Simulation summary

BeZnGe2As4 (space group I-42m); r2SCAN meta-GGA; mean atomic volume: 21.1 Å3/atom
Zn4Cu4Ni (space group I4/mmm, no. 139); r2SCAN meta-GGA; mean atomic volume: 12.2 Å3/atom
Ba5Au(PO4)3 (space group P63/m); r2SCAN meta-GGA; mean atomic volume: 17.0 Å3/atom
langbeinite-type W3Mg2Cs2O12; r2SCAN+U; mean atomic volume: 17.1 Å3/atom; vs measured: volume = 16.94 Å³/atom (296 K, diffraction)